Computed values

R-phase bismuth iron oxide was studied in r²SCAN, where its maximum site-projected spin moment equals 3.968 Bohr magnetons. As measured, BiFeO3 (R3c) has an ordered moment of 4.11 μB (rhombohedrally distorted perovskite, single crystal, for Fe).
BaCuF4 (010) [Cmc2_1, orthorhombic] (14.3 Å thick layer) was studied in GGA-PBEsol, where its maximum site-projected spin moment equals 0.734 Bohr magnetons.
MnFeGa2F10 [C2/m] was studied in GGA-PBEsol, where its maximum site-projected spin moment equals 4.645 Bohr magnetons.
Co3O4 (cobaltosic oxide) [Fd-3m, cubic] was studied in vdW-DF (remark: not the ground state), where its maximum site-projected spin moment equals 2.349 Bohr magnetons. In the lab, Co3O4 (Fd-3m) shows an ordered moment of 3.26 μB (spinel, powder, for Co, 4.2 K, neutron diffraction).
Within r²SCAN, the point defect N(O) (site 1 of 4) in MgZn3O4 [P3m1, trigonal] (on 1 of 16 sublattice sites) is found to have a maximum site-projected spin moment of 0.428 Bohr magnetons.
Within GGA-PBEsol, CrMnAs2 [Pmc2_1, orthorhombic] is found to have a maximum site-projected spin moment of 1.890 Bohr magnetons.
Within LDA, CoGa2O4 (cobalt gallate) [I4_1/amd, tetragonal] is found to have a maximum site-projected spin moment of 2.607 Bohr magnetons.
Within LDA, MnCr2S4 (manganese thiochromite) [I4_1/amd, tetragonal] is found to have a maximum site-projected spin moment of 3.764 Bohr magnetons. Measurements on MnCr2S4 (Fd-3m) find an ordered moment of 4.7 μB (powder, for Mn, 4.2 K, neutron diffraction).
A 2D form of CdCl2-type cobaltous chloride (1-layer) was studied in LDA, where its maximum site-projected spin moment equals 2.452 Bohr magnetons.
Within PW91, a 2D form of NiSnBr6 [R3, rhombohedral] (1-layer) is found to have a maximum site-projected spin moment of 1.395 Bohr magnetons.
Te substituting for Cl (next to 4 Br, 2 Cl, 4 Cs and 4 Rb) in Cs2Rb2Cl3Br [Pmm2] (under +0.8% of biaxial strain in the (100) plane ({110} on the underlying tetragonal axes), 16.7% Te) was studied in GGA-PBE (remark: doubtful), where its maximum site-projected spin moment equals 0.658 Bohr magnetons.
A (001)-oriented surface of CoTa2O6 (cobalt(II) tantalate) [P4_2/mnm, tetragonal] (9.0 Å thick layer) was studied in GGA-PBEsol, where its maximum site-projected spin moment equals 2.526 Bohr magnetons.